Simulation summary

| Compound | Space group | Case | Functional | Remark | Result | observed |
|---|---|---|---|---|---|---|
| NaCl | - | - | PBE | - | m_h* (harmonic average over directions) 1.289 m_0 | - |
| KCl | - | - | PBE | - | m_h* (harmonic average over directions) 1.784 m_0 | - |
| ZnBeS2 | #115 | uniaxial [001] strain of -3.6%, laterally clamped | LDA (VWN) | - | m_h* (harmonic average over directions) 0.422 m_0 | - |
| AlAs | - | under 1.5 GPa pressure | rVV10 | - | m_h* (harmonic average over directions) 0.220 m_0 | - |
| vacancy-ordered double perovskite SnCs2Cl6 | - | (001) plane strained biaxially by +1%, remaining dimensions unchanged | LDA | doubtful | m_h* (harmonic average over directions) 1.834 m_0 | - |
| GaAlO3 | R3m | +1% biaxial strain in the (0001) plane | LDA | doubtful: it relaxed to a cell whose proportions differ from the given one's by over 8% | m_h* (harmonic average over directions) 0.739 m_0; elastic strain energy 2.655 meV/atom; direction-averaged in-plane stress σ_ip (positive for tension) 4.865 GPa | - |
| rutile MgF2 | - | uniaxial strain ε = -1% along [001] | LAK | - | m_h* (harmonic average over directions) 2.868 m_0; elastic strain energy 0.741 meV/atom; σ_uniaxial (tensile > 0) -1.850 GPa | - |
| half-Heusler NiTiSi | - | uniaxial strain ε = -1.2% along [001] | LDA | doubtful | m_h* (harmonic average over directions) 1.062 m_0; σ_uniaxial (tensile > 0) -2.931 GPa | - |
| PtZrGe | #216 | - | SCAN | - | m_h* (harmonic average over directions) 0.375 m_0; G_VRH 76.10 GPa; Young's modulus (Voigt–Reuss–Hill average) 197.8 GPa; elastic stiffness constant C11 249.9 GPa; elastic stiffness constant C12 122.2 GPa | - |
| PtK2Br4 | #123 | (001) in-plane biaxial strain of -1% | PBEsol | doubtful | m_h* (harmonic average over directions) 3.238 m_0 | - |
| MgGeS3 | #148 | - | LDA | - | m_h* (harmonic average over directions) 0.648 m_0 | - |
| zinc-blende GaAs | F-43m | at 2 GPa | PBEsol | - | m_h* (harmonic average over directions) 0.089 m_0; G_VRH 44.29 GPa; Young's modulus (Voigt–Reuss–Hill average) 111.9 GPa; elastic stiffness constant C11 119.0 GPa; elastic stiffness constant C12 58.62 GPa | GaAs (F-43m) at ambient pressure: hole mass 0.45 m_e (300 K), shear modulus 46.6 GPa, Young's modulus 117 GPa; GaAs (zinc blende, F-43m) at ambient pressure: C11 118.8 GPa; GaAs (zincblende, F-43m) at ambient pressure: C12 53.2 GPa (single crystal, pure) |
| Al2GaN3 | #156 | - | r²SCAN+SOC | doubtful | m_h* (harmonic average over directions) 0.587 m_0 | - |
| AlN | - | (0001) in-plane biaxial strain of +1% | PBEsol | - | m_h* (harmonic average over directions) 0.646 m_0; G_VRH 118.7 GPa; Young's modulus (Voigt–Reuss–Hill average) 294.5 GPa; elastic stiffness constant C11 363.1 GPa; elastic stiffness constant C12 121.8 GPa | unstrained AlN (P63mc): shear modulus 137 GPa (ceramic, 298 K); unstrained AlN (hexagonal, P63mc): Young's modulus 350 GPa (ceramic, approximate); unstrained AlN (wurtzite, P63mc): C11 410 GPa (300 K), C12 149 GPa (298 K) |
| 3C-SiC | - | (110) in-plane biaxial strain of +1% | PBE | - | m_h* (harmonic average over directions) 0.489 m_0; elastic strain energy 2.993 meV/atom; direction-averaged in-plane stress σ_ip (positive for tension) 5.281 GPa | unstrained SiC (3C, F-43m): hole mass 0.45 m_e |
| K4Cl3F | #221 | - | PBEsol | doubtful | m_h* (harmonic average over directions) 4.821 m_0 | - |
| wurtzite BP | #186 | - | PBEsol | - | m_h* (harmonic average over directions) 0.361 m_0; G_VRH 164.1 GPa; Young's modulus (Voigt–Reuss–Hill average) 372.2 GPa; elastic stiffness constant C11 413.1 GPa; elastic stiffness constant C12 62.97 GPa | BP (F-43m): shear modulus 157 GPa (polycrystal, derived from nanoindentation modulus and X-ray bulk modulus), Young's modulus 324 GPa |
| SrCaMg4Sb4 | C2/m | - | AM05 | - | m_h* (harmonic average over directions) 0.206 m_0; highest Γ-point phonon frequency of the simulation cell 286.3 cm^-1; excess enthalpy over a mechanical mixture of P-3m1 CaMg2Sb2 and P-3m1 SrMg2Sb2 3.823 meV/atom | - |
| ZnBeSe2 | #160 | (0001) in-plane biaxial strain of +1% | PBEsol | - | m_h* (harmonic average over directions) 0.327 m_0; elastic strain energy 1.635 meV/atom; direction-averaged in-plane stress σ_ip (positive for tension) 1.410 GPa | - |
| B2PSb | #115 | under 8 GPa pressure | PBEsol | - | m_h* (harmonic average over directions) 0.238 m_0 | - |
| cubic In2ZnS4 | #227 | - | LDA | - | m_h* (harmonic average over directions) 0.921 m_0 | - |
| cubic CdSe | #216 | uniaxial strain ε = -1.6% along [001] | PBEsol | - | m_h* (harmonic average over directions) 0.116 m_0; G_VRH 15.24 GPa; Young's modulus (Voigt–Reuss–Hill average) 41.70 GPa; elastic strain energy 0.567 meV/atom; σ_uniaxial (tensile > 0) -0.361 GPa | CdSe (F-43m): Young's modulus 53 GPa (film, on GaSb (211)B substrate, nanoindentation); unstrained CdSe (P63mc): hole mass 0.6 m_e, shear modulus 15 GPa (polycrystal, 298 K) |
| HAlO2 | Pmn21 | - | PBE | - | m_h* (harmonic average over directions) 0.909 m_0 | - |
| antifluorite Li2S | - | - | PBE | - | m_h* (harmonic average over directions) 0.719 m_0 | - |